DFT results

compound & symmetry & case & theory & remark & result & observed \\
\hline
LT-PtTiGe & - & - & HSE06 & - & κph at 300 K along the most thermally conductive direction, from the BTE at the HSE06 level 30.16 W/(m K) & - \\
CuIrHo2 & P21/m & - & phonons alone in r²SCAN, at 300 K & - & r2SCAN electron mean free path at 300 K 4.4 nm & - \\
LiCa3Zr3TaO12 & P21 & - & HSE06 & - & computed bandgap 5.73 eV & - \\
CdAg2SiSeS3 & Pc & - & r²SCAN+rVV10 & - & K0 56 GPa & - \\
Nb2Ta2Ti & C2/m & - & r²SCAN & - & enthalpy of formation 0.02 eV/atom & - \\
Bi3SbO7 & P-1 & - & an optimally tuned hybrid (PBE-based, with a spin-orbit correction) & - & computed direct–fundamental bandgap difference (optimally tuned hybrid functional) 0.09 eV & - \\
tetradymite-type Bi2Te2Se & - & - & r²SCAN & - & enthalpy of formation -0.34 eV/atom & formation enthalpy = -112 kJ/mol \\
Ni4Sb3Te5 & R3 & compare: mixture & LDA & - & V_LDA 20.05 Å³ per atom; LDA-calculated formation enthalpy ΔHf at 0 K -0.254 eV/atom & - \\
SrV4O9 & P4/n & - & r²SCAN+U & without LO-TO splitting & top zone-centre optical mode 1035 cm-1 & - \\
Y5TlTe5 & Cm & - & r²SCAN & - & average volume per atom 32.1 Å³ per atom & - \\
CdPrPO & R-3m & - & HSE06 & 4f levels left out & computed minimum direct band gap 2.11 eV & - \\
InBiBa2Se5 & Cmc21 & (001) surface plane & r²SCAN & - & surface energy σ 0.58 J m-2 & - \\
SnAs4O12 & Pbcn & (001) surface plane & r²SCAN & - & surface energy σ 0.69 J m-2 & - \\
Bi2NiO6 & P42/mnm & - & r²SCAN+U & - & phonon mean free path at 50% cumulative lattice thermal conductivity at 300 K (BTE, r2SCAN+U) 53.0 nm; relative weight of four-phonon processes in the scattering of heat-conducting phonons at 300 K (r2SCAN+U Boltzmann transport) 7.0 % & - \\
beta-tantalum oxynitride & P21/c & - & the Bethe-Salpeter equation for an X-ray absorption spectrum (on r²SCAN's bands) & - & N K-edge XANES first-peak cross section (BSE) 1.34 Mb & - \\
ordered Hf0.75Zr0.25 & P63/mmc & (10-12) surface plane & r²SCAN & - & E_vac − EF 3.58 eV & - \\
ZnGeS3O12 & R3c & - & r²SCAN & - & G-modulus 40 GPa; modulus of elasticity in tension 102 GPa & - \\
AlFeNa2Si4O12 & C2 & (100) surface plane & r²SCAN+U & - & surface energy σ 1.35 J m-2 & - \\
CdRu3Nb2 & P4/mmm & - & isotropic Eliashberg theory in r²SCAN & - & r2SCAN-based isotropic Migdal–Eliashberg critical temperature corrected for spin-orbit interaction where applicable 0.0 K & - \\
monticellite (CaMgSiO4) & Pnma & temperature: 300 & Boltzmann equation in PBEsol & - & average lattice thermal conductivity at 300 K from the Boltzmann transport equation (PBEsol) 6.52 W/(m K); PBEsol Boltzmann-transport lattice thermal conductivity κl along the lowest-κ direction at 300 K 4.78 W/(m K); κL,max/κL,min at 300 K from the PBEsol phonon BTE 1.56; average phonon linewidth-to-frequency ratio at 300 K from the Boltzmann transport equation with PBEsol 1.63 %; κC/(κP + κC) at T = 300 K (PBEsol phonon BTE) 6.70 % & thermal conductivity = 3.31 W/(m K) (polycrystal, 98.3% dense, 308 K, steady state on a machined disk) \\
ordered Mg0.5Hg0.5SnAs2 & I-4 & - & HSE06 & - & computed minimum direct band gap 0.46 eV & - \\
silicon diselenide & P42/nmc & - & r²SCAN+rVV10 & - & net spin moment 0.00 μ_B/atom & - \\
half-Heusler MgLiSb & - & - & evGW0 from r²SCAN & - & Eg^dir (evGW₀) 2.98 eV & - \\
FeLa3 & Pnma & double counting: fixed, bands: r2scan, kelvin: 600, wavelength: 5000 & r²SCAN+DMFT at 600 K with a fixed double counting & - & computed paramagnetic-state gap in the dynamical mean-field theory calculation of optical properties 0.0 eV; 5000 nm optical reflectivity within DMFT 79 %; DMFT-calculated linear absorption coefficient for 5000 nm light 21.8 per μm; DMFT optical conductivity integrated up to 0.5 eV, normalized to the band-structure value 101 %; solar absorptance αs of a planar surface (DMFT) 36.6 %; daylight transmittance of a 10 nm film of the metal from dynamical mean-field theory 20 % & - \\
Ca3Al3NbSi2O14 & P321 & - & r²SCAN & - & r2SCAN-calculated ε_inf 3.16 & - \\
Sn3Zr5O & P63/mcm & - & r²SCAN & - & intrinsic resistivity at 300 K 73.7 μΩ·cm & - \\
Hf4Al3 & P6/mmm & - & the bands' velocities (r²SCAN, with PBEsol's spin-orbit correction) & - & unscreened free-carrier plasma energy (r2SCAN meta-GGA, any SOC correction included) 3.39 eV & - \\
NiSnB2O6 & R-3 & - & r²SCAN+U & the magnetic order is undecided & maximum atomic magnetic moment μ_max 1.74 Bohr magnetons; μ_0M_s 0.25 T; min(E_non-FM) − EFM 0.0 meV per magnetic atom & - \\
ordered AgIn0.5Ga0.5S2 & I-4 & - & r²SCAN & - & average volume per atom 23.1 Å³ per atom & - \\
ordered ScSe0.5S0.5 & P4/mmm & - & r²SCAN & - & average volume per atom 19.0 Å³ per atom & - \\
AlGeO3 & P-31m & - & r²SCAN & - & static dielectric constant κ 7.9 & - \\
SnAu8S6 & Pna21 & - & r²SCAN with the gap of HSE06, with independent particles & - & largest principal refractive index at 1550 nm 2.84 & - \\